First-principles data

[vdW-DF2] CaMgSi (Pnma, No. 62): cell length a = 7.544 Å, lattice parameter b = 4.453 Å, unit cell dimension c = 8.382 Å [measured: a = 7.476, b = 4.426, c = 8.301 Å (powder XRD, on the paper's own axes)]
[r2SCANh] anatase TiO2 (I41/amd): V/N = 11 A^3/atom [measured: volume = 11.36 Å³/atom (diffraction)]
[BEEF-vdW] spinel ZnFe₂O₄ (Fd3̄m, No. 227) (remark: without LO-TO splitting): highest-frequency Γ mode without LO–TO splitting = 593 cm-1 [measured: highest zone-centre phonon = 647 cm⁻¹ (spinel, 300 K, Raman spectroscopy)]
[DFT-PBE] Yb₂Ni₁₂P₇ (P6̄, No. 174): site-resolved spin magnetic moment of Ni = 0.00 μ_B
[B3LYP] RbSn₂Br₅ (I4/mcm, No. 140): V/N = 39 A^3/atom
[DFT-r2SCAN] hexagonal LiIO₃: high-frequency dielectric constant = 3.43 [measured: electronic permittivity = 3.61 (in the basal plane, measured optical dielectric tensor)]
[HSE06+D3] alpha′-Ga₂S₃ (Cc, No. 9) (remark: the highest polar mode's): long-wavelength transverse optical (TO) phonon frequency = 417 cm-1 [measured: Ga2S3 (γ, F-43m): zone-centre TO phonon = 9.45 THz (298 K, infrared reflectivity)]
[optB88-vdW] kieserite-type FeSO₄·H₂O: compression modulus = 54 GPa [measured: bulk modulus = 45 GPa (high-pressure diffraction)]